First-principles data

Fe2ZnSi in P4/mmm by PBEsol+SOC -> electronic DOS in a window of about ±0.4 eV centered on the Fermi energy 0.959 states/eV per atom, largest local spin magnetic moment μ_spin 0.710 μB, maximum magnitude of the site-projected orbital moment 0.032 μB
CsAuSe in Cmcm by HSE06 -> volume 38.4 Å3/atom [measured: volume 35.34 Å³/atom (diffraction)]
gallium selenide, freestanding sheet, two layers, parallel, Se over a deeper Se by HSE06+D3 -> calculated band-gap energy 2.30 eV
fluorite-type platinum dialuminide in Fm-3m by MACE-MPA-0 (machine-learned potential) -> B0 117 GPa
Hf2Pd2Ni2ZnGa in P-4m2, 1 + 1 superlattice by r²SCAN -> electronic DOS in a window of about ±0.4 eV centered on the Fermi energy 0.569 states/eV per atom
Sc4Mn2Fe2Si3Ge in Pm, 4 + 4 superlattice by PBEsol+DMFT -> largest long-lived d-shell local moment in the paramagnetic state 2.924 μB, largest instantaneous d-shell magnetic moment 3.251 μB
LaZrMn4 in F-43m, 1 + 1 superlattice by RPA@PBEsol (remark: doubtful: it includes the strain energy of another functional's geometry) -> heat of formation 0.16 eV per atom
Cu2GeSSe2 in Cmc2_1 by HSEsol -> optical transition energy (median) 4.073 eV
LaCoGeP in P4/nmm by HSE06 -> electronic DOS in a window of about ±0.4 eV centered on the Fermi energy 0.298 states/eV per atom
WBC in P2/m, 1 + 1 superlattice by PET-OMAD-S (machine-learned potential) -> B0 361 GPa
Al2NbVO8 in F-43m, 1 + 1 superlattice by HSE06 -> mass per unit volume 3.913 g cm⁻³, nearest-neighbor distance averaged over all atoms 1.745 angstrom, lattice constant a 8.209 angstrom, average nearest-neighbor distance around V (CN = 4) 1.723 angstrom, average nearest-neighbor distance around Nb (CN = 4) 1.819 angstrom
NaLiPbGeBr3Cl3 in R3, 1 + 1 superlattice by rSCAN (remark: doubtful: it includes the strain energy of another functional's geometry) -> heat of formation -1.38 eV per atom
NbSe2 in R-3m by HSE06+D3(BJ) -> volume 20.2 Å3/atom [measured: NbSe2 (P-6m2): volume 21.56 Å³/atom (diffraction)]
AgAuAl2 in Pm, 1 + 1 superlattice by r²SCAN -> volume 17.0 Å3/atom
rock-salt mercury sulfide by WC -> volume 20.4 Å3/atom [measured: HgS (F-43m): volume 25.05 Å³/atom (diffraction)]
Fe6RuIr in P-6m2, 1 + 1 superlattice by WC -> electronic DOS in a window of about ±0.4 eV centered on the Fermi energy 1.205 states/eV per atom